tetragonal lead(II) oxide (PbO) (#129) by HSE -> calculated smallest direct band-gap energy Eg,dir 3.15 eV; vs expt.: smallest direct gap = 2.84 eV (300 K, optical absorption)
tetragonal FeLiSe₂ (#122) by HSE -> calculated E_gap 2.2 eV